Calculated properties

formula  symmetry  system  experiment  theory  result
orthorhombic Co2 Mn1 Pb3  Cmmm  -  -  PBEsol  heat of formation 0.3 eV per atom
InS  R-3m  -  InS (Pnnm): volume 23.29 Å³/atom (diffraction)  rev-vdW-DF2  atomic volume 27 A^3/atom
ZnCdAl2Cl8  P1  -  -  r2SCAN+D3(BJ)  electron band mass 0.76 m_e
GaAlInB2N5  Cm  -2.4% biaxial strain in the (001) plane, other dimensions held  -  GW (G₀W₀@r2SCAN)  theoretical Eg^dir 3.497 eV
tetragonal FeGe2 (iron digermanide)  I4/mcm  -  ordered moment 1 μB (for Fe, 4.2 K, approximate)  PBEsol  N(E) within ~0.2 eV of EF 0.494 states/eV per atom; electron spin polarization in an energy window around EF -25.83 %; largest local spin magnetic moment μ_spin 1.181 μ_B
rhombohedral Ir1 Li1 Se2  R-3m  -  -  r²SCAN  D_calc 7.953 g/cc; average nearest-neighbor distance ⟨dNN⟩ 2.589 Å; lattice constant a 3.767 Å; unit cell dimension c 18.20 Å; average Se-site bond length (6 nearest neighbors) 2.659 Å
hexagonal Ga1 In1 S1 Se1  P6_3mc  under +1.5% shear between [1-100] and [0001]  -  MACE-MPA-0+D3(BJ) (machine-learned potential)  minimum optical phonon frequency ω_min at the Γ point (imaginary modes negative) 20.55 cm⁻¹
Ba2Au  P-3m1  -  -  PBEsol  electron-phonon resistivity at 300 K 32 uOhm cm
orthorhombic Pt2 Ta1 Zn1  Pmm2  -  -  r2SCAN-L  atomic volume 16 A^3/atom
orthorhombic Rh2 Ta1  Cmcm  -  -  r²SCAN  lattice constant a 3.802 Å; b 12.03 Å; unit cell dimension c 3.932 Å; D_calc 14.28 g/cc; average nearest-neighbor distance ⟨dNN⟩ 2.669 Å; d_min(Ta–first shell) 2.632 Å
monoclinic I2 O1 S1  P2_1/m  -  -  DD-RSH-CAM  theoretical Eg^dir 2.402 eV
chalcopyrite CuAlS2  I-42d  +3% uniaxial strain along [001]  unstrained CuAlS2 (chalcopyrite, I-42d): band gap 3.5 eV (298 K)  mBEEF  theoretical Eg^dir 2.483 eV
orthorhombic As1 Ga4 P2 Sb1  Pmm2  using the Al4P2AsSb cell parameters  -  PBEsol  theoretical E_gap 0.3 eV
Zr3NbAg2  P4/mmm  -  -  LDA  N(E) within ~0.2 eV of EF 1.087 states/eV per atom
monoclinic Al1 As1 Ga2 In1 Sb3  Pm  -  -  PET-MAD-S 1.6 (machine-learned potential)  GH 27.05 GPa; Young's modulus (Voigt–Reuss–Hill average) 68.75 GPa; highest zone-center phonon frequency of the computed cell 319.8 cm⁻¹; InAl3AsSb3–InGa3AsSb3 mixing energy (Pm endmembers as reference) 2.119 meV/atom; Poisson's ratio (Voigt–Reuss–Hill average) 0.271; Vickers hardness predicted by an empirical model 4.084 GPa
monoclinic CaAl2O4 (monocalcium aluminate)  P2_1/m  +1.6% biaxial (001) strain at constant perpendicular cell length  -  SevenNet-0 (machine-learned potential)  energy relative to the unstrained structure 6.288 meV/atom; mean biaxial stress (tension positive) 5.712 GPa